Crystal	Symmetry	System	experiment	Method	Remark	Result
ZnSnO3 (zinc metastannate)	Amm2, no. 38	-	-	DFT (PBEsol)	-	volume 17 Å³/atom
InAlO3	Cmc2_1, no. 36	-	-	SevenNet-l3i5+D3(BJ) (machine-learned potential)	-	bulk modulus 64 GPa
rhombohedral Bi	R-3m	+3% uniaxial strain along [1-100]	unstrained Bi (rhombohedral, R-3m): highest zone-centre phonon = 90 cm⁻¹ (single crystal, 300 K, Raman scattering)	PET-OMat-S (machine-learned potential)	doubtful: it relaxed to a cell whose proportions differ from the given one's by over 8%; without LO-TO splitting	top optical phonon 97 cm-1
Sc2MnNbO7	Cm, no. 8	-	-	vdW-DF-cx	doubtful	hole mass (harmonic mean over directions) 4.044 m_e
MgPt2Al	I4/mmm	on the lattice of MgPt2In	-	DFT (PBEsol)	without LO-TO splitting	top optical phonon 305 cm-1
orthorhombic tin monosulfide	Pnma, no. 62	(010) biaxial strain, ε = -1.2%	-	DFT (PBEsol)	doubtful: it relaxed to a cell whose proportions differ from the given one's by over 8%; without LO-TO splitting	top optical phonon 279 cm-1
MgAgCl3	P-31m	-1.2% biaxial strain in the (11-20) plane	-	DFT (PBEsol)	-	static permittivity 7
Ni7Zn	Fm-3m, no. 225	-	-	DFT (PBEsol)	-	density of states within about 0.2 eV of the Fermi level 1.239 states/eV per atom; spin polarisation near the Fermi level -63.90 %; shear modulus (Hill average) 98.64 GPa; Young's modulus (Hill average) 257.1 GPa; elastic constant C11 293.8 GPa; elastic constant C12 179.4 GPa
InMoO4F	C2/m	-1.5% uniaxial strain along [001]	-	DFT (PBEsol)	-	lowest optical phonon at the zone centre (negative if imaginary) 22.72 cm⁻¹; mean electronic relative permittivity 3.050; long-wavelength refractive index (mean over directions) 1.746
ordered Cs0.75K0.25I	Cmmm, no. 65	-	-	SOGGA11-X	-	calculated band gap 6.0 eV
SrLa2AlC	P4/mmm, no. 123	-	-	MACE-MPA-0 (machine-learned potential)	-	energy of formation -0.1 eV/atom
YSH	P-6m2	-	-	SCAN	-	volume 15 Å³/atom
elpasolite cesium silver bismuth bromide	-	(001) biaxial strain, ε = +1%	Cs2AgBiBr6 (Fm-3m): smallest direct gap = 2.5 eV (film, optical absorption)	HLE17	-	calculated smallest direct gap 3.123 eV
Hf2TiSe6	P-3m1, no. 164	-	-	HSE06+D3(BJ)	-	energy of formation -1.4 eV/atom
Ta2PdSb3	P-4m2, no. 115	-	-	DFT-LDA	-	calculated band gap 0.0 eV
KSnS3	P-1	-	-	hybrid DFT (HSE06)	-	calculated band gap 2.5 eV